DFT results

At the r²SCAN level, a (210)-oriented surface of ZnAl₂GeN₄ (Pmn2₁, #31) shows a surface energy per unit area of 2.14 J/m2.

According to r²SCAN, SmRu₂Si₂ (P4/nmm, #129) has a mean atomic volume of 16.9 Å³/atom.

According to r²SCAN+rVV10, In₂Se₅ (C2/m, #12) has a formation energy of -0.43 eV per atom.

At the r²SCAN+U level, Mn3V2O8 (P4332) shows a D_calc of 4.24 g/cc and a formation energy with respect to competing phases of 7 meV per atom.

At the r²SCAN level, NiSn₂ (Cmce, #64) shows a formation energy of -0.09 eV per atom.

At the r²SCAN+rVV10 level, In8AsP7 (Pm) shows an elastic shear modulus of 33 GPa and a modulus of elasticity of 85 GPa.

According to r²SCAN, Hf₄Ta₂C₅ (C2/m, #12) has an elastic shear modulus of 169 GPa and a modulus of elasticity of 409 GPa.

At the HSE level, PbCdBr4 (P212121) shows a calculated lowest direct bandgap of 3.80 eV.

At the r²SCAN level, Fe3Co2As4 (Cm) shows a site magnetic moment (max.) of 3.03 Bohr magnetons, a magnetisation μ0M of 0.87 T, a magnitude of the spin polarisation P at the Fermi energy of 26 % and a FM stabilisation energy against the most favourable competing order of 21 meV per magnetic atom.

According to HSE, Mg₂PdGeO₆ (R3, #146) has a calculated Eg of 3.84 eV.

At the r²SCAN level, the (100) surface of ScAg3Hg2 (P21/m) shows a vacuum work function of 3.95 eV.

According to r²SCAN+rVV10, Ba₂HfO₄ (I4/mmm, #139) has a mean atomic volume of 16.6 Å³/atom.

At the r²SCAN+rVV10 level, plattnerite (lead dioxide) shows a mean atomic volume of 14.0 Å³/atom. In the lab, it shows a volume of 13.88 Å³/atom (diffraction).

According to r²SCAN+rVV10, LiHgGaGeP₄ (I4̄, #82) has a D_calc of 4.18 g/cc, a formation energy with respect to competing phases of 115 meV per atom and an E_coh of 3.15 eV per atom.

At the r²SCAN+rVV10 level, Sr2Hf3Zn7 (P-3m1) shows a mean atomic volume of 22.3 Å³/atom.

According to r²SCAN, a (010)-oriented surface of Ag₁₅Ta₁₄O₄₂ (P1̄, #2) has a surface energy per unit area of 0.79 J/m2.